Computed values

cubic TaWTi$_{2}$ (F$\bar{4}$3m) by r²SCAN (remark: doubtful) => shear modulus (Hill average) 49.51 GPa, Young's modulus (Hill average) 135.9 GPa, elastic constant C11 244.9 GPa, elastic constant C12 142.8 GPa, elastic constant C44 48.53 GPa, Poisson's ratio (Hill average) 0.372
tetragonal BaMg$_{2}$Si$_{2}$ (I4/mmm) by PET-OMAD-S (machine-learned potential) => shear modulus (Hill average) 40.80 GPa, Young's modulus (Hill average) 95.37 GPa, elastic constant C11 104.3 GPa, elastic constant C12 18.90 GPa, elastic constant C13 24.67 GPa, elastic constant C33 87.56 GPa
tetragonal CoNiSn$_{2}$ (P4/mmm) by PET-OMat-S (machine-learned potential) => shear modulus (Hill average) 8.04 GPa, Young's modulus (Hill average) 23.51 GPa, elastic constant C11 123.9 GPa, elastic constant C12 90.90 GPa, elastic constant C13 97.39 GPa, elastic constant C33 124.5 GPa
trigonal CsRbPdC$_{2}$ (P3m1) by PET-OMAD-S (machine-learned potential) => shear modulus (Hill average) 14.04 GPa, Young's modulus (Hill average) 36.84 GPa, highest zone-centre vibration of the computed cell 1817 cm⁻¹, energy of mixing from Rb2PdC2 and Cs2PdC2 in the P-3m1 structure 4.980 meV/atom, Poisson's ratio (Hill average) 0.312
cubic CsAu (Pm$\bar{3}$m) by GGA-PBEsol => shear modulus (Hill average) 8.27 GPa, Young's modulus (Hill average) 21.06 GPa, elastic constant C11 22.53 GPa, elastic constant C12 11.92 GPa, elastic constant C44 11.14 GPa
TiTaGe2 (R-3m) by PET-OMAD-S (machine-learned potential) => shear modulus (Hill average) 59.28 GPa, Young's modulus (Hill average) 154.7 GPa, elastic constant C11 210.5 GPa, elastic constant C12 76.87 GPa, elastic constant C13 110.2 GPa, elastic constant C33 175.5 GPa
cubic AlB$_{3}$N$_{4}$ (P$\bar{4}$3m) by GGA-PBEsol => shear modulus (Hill average) 243.9 GPa, Young's modulus (Hill average) 581.4 GPa, elastic constant C11 558.0 GPa, elastic constant C12 192.7 GPa, elastic constant C44 296.0 GPa
antifluorite Na$_{2}$O by GGA-PBEsol => shear modulus (Hill average) 32.10 GPa, Young's modulus (Hill average) 78.92 GPa, elastic constant C11 107.8 GPa, elastic constant C12 18.96 GPa, elastic constant C44 25.76 GPa
InP, (111) biaxial strain, ε = +0.75% by GGA-PBEsol => shear modulus (Hill average) 32.27 GPa, Young's modulus (Hill average) 82.84 GPa, energy relative to the unstrained cell 1.093 meV/atom, mean in-plane stress, positive in tension 0.989 GPa, Poisson's ratio (Hill average) 0.284; vs lab value: unstrained InP (F-43m): shear modulus = 33 GPa, Poisson's ratio = 0.292 (isotropic average of measured elastic constants); unstrained InP (zincblende, F-43m): Young's modulus = 93.8 GPa (isotropic polycrystal average)
tetragonal B$_{2}$AsN (P$\bar{4}$m2) by GGA-PBEsol => shear modulus (Hill average) 175.5 GPa, Young's modulus (Hill average) 410.1 GPa, highest zone-centre vibration of the computed cell 940.3 cm⁻¹, energy of mixing from BN and BAs in the F-43m structure 714.3 meV/atom, Poisson's ratio (Hill average) 0.169, longitudinal speed of sound in a polycrystal 9.522 km/s
IrAgNiAl3 (P4mm) by PET-OMat-S (machine-learned potential) => shear modulus (Hill average) 58.99 GPa, Young's modulus (Hill average) 155.6 GPa, elastic constant C11 241.5 GPa, elastic constant C12 96.29 GPa, elastic constant C13 118.4 GPa, elastic constant C33 159.7 GPa
GaSb by GGA-PBEsol => shear modulus (Hill average) 30.79 GPa, Young's modulus (Hill average) 77.08 GPa, elastic constant C11 80.91 GPa, elastic constant C12 37.14 GPa, elastic constant C44 38.70 GPa, Poisson's ratio (Hill average) 0.252; vs lab value: shear modulus = 35.4 GPa (zincblende, isotropic polycrystal average), Young's modulus = 88 GPa (zincblende, isotropic polycrystal average), C11 = 88.4 GPa (at 298 K, from ultrasonic wave velocities), C12 = 40.23 GPa (cubic), C44 = 43.2 GPa (300 K), Poisson's ratio = 0.31 (zincblende)
tetragonal Y$_{3}$GaN$_{4}$ (P$\bar{4}$m2) by PET-OMAD-S (machine-learned potential) => shear modulus (Hill average) 30.01 GPa, Young's modulus (Hill average) 83.14 GPa, elastic constant C11 183.2 GPa, elastic constant C12 89.69 GPa, elastic constant C13 113.5 GPa, elastic constant C33 117.8 GPa
trigonal MgGeN$_{2}$ (P3m1), (0001) biaxial strain, ε = -1.5% by GGA-PBEsol => shear modulus (Hill average) 72.73 GPa, Young's modulus (Hill average) 188.2 GPa, elastic constant C11 277.0 GPa, elastic constant C12 112.0 GPa, elastic constant C13 72.11 GPa
LiBSnO4 (I-4) by PET-OMat-S (machine-learned potential) => shear modulus (Hill average) 41.45 GPa, Young's modulus (Hill average) 105.4 GPa, elastic constant C11 140.8 GPa, elastic constant C12 44.89 GPa, elastic constant C13 56.57 GPa, elastic constant C33 100.3 GPa
zincblende AlP (F$\bar{4}$3m) by PET-OMAD-S (machine-learned potential) => shear modulus (Hill average) 42.87 GPa, Young's modulus (Hill average) 109.7 GPa, elastic constant C11 121.3 GPa, elastic constant C12 63.66 GPa, elastic constant C44 55.98 GPa, highest zone-centre vibration of the computed cell 431.8 cm⁻¹
SrAs2O6 (P-31m) by GGA-PBEsol => shear modulus (Hill average) 61.84 GPa, Young's modulus (Hill average) 158.4 GPa, elastic constant C11 277.6 GPa, elastic constant C12 109.4 GPa, elastic constant C13 57.63 GPa
GaAs by PET-OMAD-S (machine-learned potential) => shear modulus (Hill average) 37.50 GPa, Young's modulus (Hill average) 94.01 GPa, elastic constant C11 96.94 GPa, elastic constant C12 46.80 GPa, elastic constant C44 49.13 GPa, Poisson's ratio (Hill average) 0.253; vs lab value: shear modulus = 46.6 GPa, Young's modulus = 119 GPa (single crystal), C11 = 119 GPa (cubic, 298 K), C12 = 53.2 GPa, C44 = 59.4 GPa (zincblende, single crystal, pure), Poisson's ratio = 0.24
cristobalite-type BAsO$_{4}$, (001) biaxial strain, ε = +0.5% by GGA-PBEsol => shear modulus (Hill average) 40.81 GPa, Young's modulus (Hill average) 96.75 GPa, elastic constant C11 113.3 GPa, elastic constant C12 -12.83 GPa, elastic constant C13 43.22 GPa
trigonal BaMg$_{2}$Bi$_{2}$ (P$\bar{3}$m1) by AM05 => shear modulus (Hill average) 22.44 GPa, Young's modulus (Hill average) 55.62 GPa, elastic constant C11 66.21 GPa, elastic constant C12 20.86 GPa, elastic constant C13 21.14 GPa
rocksalt LaAs (Fm$\bar{3}$m) by GGA-PBEsol => shear modulus (Hill average) 42.18 GPa, Young's modulus (Hill average) 105.7 GPa, elastic constant C11 169.1 GPa, elastic constant C12 22.29 GPa, elastic constant C44 28.60 GPa, Poisson's ratio (Hill average) 0.253
tetragonal Ta$_{2}$CuAl$_{5}$ (P4/mmm) by PET-OMAD-S (machine-learned potential) => shear modulus (Hill average) 79.01 GPa, Young's modulus (Hill average) 196.0 GPa, elastic constant C11 202.3 GPa, elastic constant C12 123.1 GPa, elastic constant C13 64.16 GPa, elastic constant C33 227.6 GPa
hexagonal Lu (P6$_{3}$/mmc), P = 1 GPa by PET-OMAD-S (machine-learned potential) => shear modulus (Hill average) 27.91 GPa, Young's modulus (Hill average) 70.84 GPa, elastic constant C11 93.29 GPa, elastic constant C12 35.07 GPa, elastic constant C13 25.10 GPa, elastic constant C33 103.4 GPa; vs lab value: Lu (P63/mmc) at ambient pressure: shear modulus = 27.2 GPa (single crystal, Hill average of measured single-crystal constants), C33 = 80.9 GPa (295 K, measured values compiled by Hearmon); Lu (hcp, P63/mmc) at ambient pressure: Young's modulus = 68.6 GPa (298 K), C11 = 86.23 GPa (single crystal, 300 K), C12 = 32 GPa (single crystal, 300 K), C13 = 28.3 GPa (single crystal, 77.2 K)
zinc-blende AlAs (F-43m), +0.75% uniaxial strain along [111] by GGA-PBEsol => shear modulus (Hill average) 39.55 GPa, Young's modulus (Hill average) 100.1 GPa, energy relative to the unstrained cell 0.488 meV/atom, uniaxial stress, positive in tension 0.932 GPa, Poisson's ratio (Hill average) 0.265; vs lab value: unstrained AlAs (F-43m): shear modulus = 44 GPa, Young's modulus = 116 GPa; unstrained AlAs (zincblende, F-43m): Poisson's ratio = 0.3
beta-AgI, P = 2 GPa by GGA-PBEsol => shear modulus (Hill average) 4.54 GPa, Young's modulus (Hill average) 13.18 GPa, elastic constant C11 50.09 GPa, elastic constant C12 41.69 GPa, elastic constant C13 39.87 GPa; vs lab value: AgI (P63mc) at ambient pressure: C11 = 29.3 GPa (295 K); AgI (wurtzite, P63mc) at ambient pressure: shear modulus = 4.39 GPa (298 K, Hill average of measured single-crystal constants, ultrasonic pulse), C13 = 19.6 GPa (298 K); AgI (β, P63mc) at ambient pressure: Young's modulus = 12 GPa, C12 = 21.3 GPa (single crystal, 298 K, constant electric field)
rocksalt SrTe (Fm$\bar{3}$m) by GGA-PBEsol => shear modulus (Hill average) 21.80 GPa, Young's modulus (Hill average) 54.36 GPa, elastic constant C11 86.49 GPa, elastic constant C12 10.38 GPa, elastic constant C44 14.75 GPa, highest zone-centre vibration of the computed cell 128.2 cm⁻¹
wurtzite InN (P63mc), at 3 GPa by PET-OMAD-S (machine-learned potential) => shear modulus (Hill average) 48.24 GPa, Young's modulus (Hill average) 130.4 GPa, elastic constant C11 216.1 GPa, elastic constant C12 121.2 GPa, elastic constant C13 103.1 GPa, elastic constant C33 226.8 GPa; vs lab value: InN (P63mc): C11 = 225 GPa (film, grazing-incidence inelastic x-ray scattering), C13 = 108 GPa (film, grazing-incidence inelastic x-ray scattering), C33 = 265 GPa (film, grazing-incidence inelastic x-ray scattering); InN (wurtzite, P63mc) at ambient pressure: C12 = 104 GPa (300 K)
rocksalt LiCl (Fm$\bar{3}$m) by PET-OMAD-S (machine-learned potential) => shear modulus (Hill average) 23.37 GPa, Young's modulus (Hill average) 57.05 GPa, elastic constant C11 62.24 GPa, elastic constant C12 19.95 GPa, elastic constant C44 24.98 GPa, highest zone-centre vibration of the computed cell 238.7 cm⁻¹; vs lab value: shear modulus = 19.23 GPa (rock salt, 295 K, Hill average of single-crystal constants, ultrasonic pulse), Young's modulus = 47.97 GPa (NaCl structure, polycrystal, 298 K, Voigt-Reuss-Hill average of single-crystal constants, from single-crystal elastic constants), C11 = 49.27 GPa (B1, single crystal, 298 K, adiabatic), C12 = 22.8 GPa (NaCl structure, single crystal, 298 K, adiabatic, ultrasonic), C44 = 24.95 GPa (B1, single crystal, 298 K, adiabatic)
orthorhombic Rh$_{2}$CuAl (Pmm2) by MACE-MPA-0 (machine-learned potential) => shear modulus (Hill average) 72.36 GPa, Young's modulus (Hill average) 191.8 GPa, Poisson's ratio (Hill average) 0.325, longitudinal speed of sound in a polycrystal 5.554 km/s, transverse speed of sound in a polycrystal 2.827 km/s, elastic Debye temperature 395.3 K
tetragonal Cu$_{3}$TaS$_{4}$ (I$\bar{4}$2m) by GGA-PBEsol => shear modulus (Hill average) 19.52 GPa, Young's modulus (Hill average) 54.72 GPa, elastic constant C11 112.8 GPa, elastic constant C12 84.06 GPa, elastic constant C13 81.39 GPa
rhombohedral ordered AlSe$_{0.5}$S$_{0.5}$ (R3m) by PET-OMAD-S+D3(BJ) (machine-learned potential) => shear modulus (Hill average) 23.76 GPa, Young's modulus (Hill average) 59.05 GPa, elastic constant C11 103.7 GPa, elastic constant C12 32.28 GPa, elastic constant C13 12.39 GPa, elastic constant C33 50.75 GPa
ScYAlN3 (P3m1) by GGA-PBEsol => shear modulus (Hill average) 125.4 GPa, Young's modulus (Hill average) 312.0 GPa, elastic constant C11 374.3 GPa, elastic constant C12 129.5 GPa, elastic constant C13 97.61 GPa